Simulation summary

## lithium orthovanadate (space group I$\bar{4}$2m)
PET-OMat-S (machine-learned potential) results
volume: 11.0 Å³ per atom
experiment: Li3VO4 (Pmn21): volume = 10.65 Å³/atom (diffraction)

## W$_{2}$MoVTe$_{8}$ (space group P3m1)
r2SCAN+rVV10 results
lattice constant a: 3.560 Å
lattice constant c: 28.34 Å
density: 8.197 g/cm³
mean distance to the nearest neighbour: 2.721 Å
shortest distance from Mo to its first shell of neighbours: 2.727 Å
longest distance from Mo to its first shell of neighbours: 2.727 Å